Calculated properties

[r2SCAN+rVV10 and r2SCAN] Bi4Sb2S9 in C2/c: strongest infrared line = 183 cm-1, strongest infrared line's intensity = 2689 km/mol, total infrared intensity = 11846 km/mol, highest polar longitudinal frequency = 315 cm-1
[DFT-r2SCAN] AlB2-type HfB2 in P6/mmm, at 600 K (remark: metallic, and in good metals electrons carry most of the heat; by r2SCAN, their part is 140 W/(m K) at 300 K; the lattice part leaves out scattering by electrons, so may be too high): lattice thermal conductivity = 39 W/(m K), isotopically pure lattice thermal conductivity = 45 W/(m K), lattice thermal conductivity in 100 nm grains = 22 W/(m K), lattice thermal diffusivity = 11 mm²/s, isochoric heat capacity = 3.68 MJ/(m³ K), heat capacity weighted anharmonic linewidth percent of frequency = 0.69
[r2SCAN + SOC] Mg3WN3 in No. 63, conduction electrons (remark: The undoped crystal's own electrons and holes change the coefficient by 10 μV/K or more up to 10²⁰ per cm³ at 300 K, up to 10²⁰ at 600 K and up to 10²¹ at 900 K, and the second set's often at heavier doping and lower temperature too. Those values, of which some even have their sign reversed, hang on the overlap, and on giving electrons and holes the same relaxation time. r2SCAN can close a real gap): Seebeck coefficient at 900 K (doping 1e+18 per cm³) = -5 μV/K, Seebeck coefficient at 900 K (doping 1e+19 per cm³) = -5 μV/K, Seebeck coefficient at 900 K (doping 1e+20 per cm³) = -6 μV/K, Seebeck coefficient at 900 K (doping 1e+21 per cm³) = 4 μV/K
[r2SCAN + SOC] Hf3SiO8 in No. 121, hole-type charge carriers: Seebeck coefficient at 600 K (doping 1e+18 per cm³) = 822 μV/K, Seebeck coefficient at 600 K (doping 1e+19 per cm³) = 624 μV/K, Seebeck coefficient at 600 K (doping 1e+20 per cm³) = 426 μV/K, Seebeck coefficient at 600 K (doping 1e+21 per cm³) = 235 μV/K
[DFT-r2SCAN] BaZnCr2O8 in R-3: isochoric specific heat at 298 K = 0.507 J/(g K)
[r2SCAN+U] Mg7NiSi4O16 in No. 2: mean phonon frequency (Mg) = 324 cm-1, mean phonon frequency (Ni) = 227 cm-1, mean phonon frequency (Si) = 594 cm-1, mean phonon frequency (O) = 508 cm-1
[r2SCAN + SOC] LiSrN in No. 131 (remark: The undoped crystal's own electrons and holes change the coefficient by 10 μV/K or more up to 10¹⁸ per cm³ at 600 K and up to 10¹⁹ at 900 K, and the second set's often at heavier doping and lower temperature too. Those values, of which some even have their sign reversed, hang on the gap, and on giving electrons and holes the same relaxation time. r2SCAN usually makes a gap too narrow. HSE06 gives these bands a gap of 1.14 eV): undoped conductivity over relaxation time (600 K) = 0.012 ×10¹⁸ per Ω m s, undoped conductivity over relaxation time (900 K) = 0.17 ×10¹⁸ per Ω m s
[DFT-r2SCAN] fergusonite ErTaO4 in No. 15 (remark: without LO-TO splitting): highest zone-center phonon = 825 cm-1
[DFT-HSE06] Tm2NiAs2 in No. 194, hole-type charge carriers: highest power factor over relaxation time (300 K) = 0.0034 ×10¹⁰ W/(m K² s), highest power factor over relaxation time (600 K) = 0.051 ×10¹⁰ W/(m K² s), highest power factor over relaxation time (900 K) = 0.052 ×10¹⁰ W/(m K² s)
[HSE06 + SOC] hexagonal Li3P in No. 194: undoped Seebeck coefficient (a, 900 K) = -225 μV/K, undoped Seebeck coefficient (c, 900 K) = -668 μV/K
[HSE06 + SOC] rhombohedral Al4C3, conduction electrons: Seebeck coefficient at 300 K (doping 1e+18 per cm³) = -496 μV/K, Seebeck coefficient at 300 K (doping 1e+19 per cm³) = -303 μV/K, Seebeck coefficient at 300 K (doping 1e+20 per cm³) = -145 μV/K, Seebeck coefficient at 300 K (doping 1e+21 per cm³) = -35 μV/K
[DFT-r2SCAN] Mg3TeO6 in R3: strongest infrared line = 454 cm-1, strongest infrared line's intensity = 1229 km/mol, total infrared intensity = 6114 km/mol, highest polar longitudinal frequency = 771 cm-1
[r2SCAN+U] CaNiP2O7 in No. 2: rms displacement at 298 K (Ca, a) = 0.111 Å, rms displacement at 298 K (Ca, b) = 0.093 Å, rms displacement at 298 K (Ca, c) = 0.098 Å, rms displacement at 298 K (Ni, a) = 0.074 Å, rms displacement at 298 K (Ni, b) = 0.078 Å, rms displacement at 298 K (Ni, c) = 0.080 Å
[DFT-r2SCAN] fischesserite (Ag3AuSe2): volume = 21.1 Å³/atom [observed: volume 20.52 Å³/atom (diffraction)]
[DFT-r2SCAN] YCoGe2 in Cmcm: mean phonon frequency (Y) = 128 cm-1, mean phonon frequency (Co) = 213 cm-1, mean phonon frequency (Ge) = 168 cm-1
[r2SCAN + SOC] Li3BN2 in P42/mnm, electrons: Seebeck coefficient at 300 K (doping 1e+18 per cm³) = -557 μV/K, Seebeck coefficient at 300 K (doping 1e+19 per cm³) = -360 μV/K, Seebeck coefficient at 300 K (doping 1e+20 per cm³) = -173 μV/K, Seebeck coefficient at 300 K (doping 1e+21 per cm³) = -48 μV/K